Calculated properties

We ran PBEsol on Li2KSb (R3m) (remark: without LO-TO splitting) and found that its highest zone-center phonon is 399 cm⁻¹.
When BeCdPH (P3m1) is calculated with LDA, the density of states within about 0.2 eV of the Fermi level is 0.175 states/eV per atom and the mean Fermi velocity is 5.229 10⁵ m/s.
When MoSi2-type AlAu2 is calculated with SOGGA (remark: without LO-TO splitting), the highest zone-center phonon is 211 cm⁻¹.
We ran MACE-MPA-0 (machine-learned potential) on hexagonal FeInO3 (at 6 GPa) (remark: not the ground state) and found that its volume is 11.9 Å³ per atom. As measured, FeInO3 (P63/mmc) at ambient pressure has a volume of 11.67 Å³/atom (296 K, diffraction).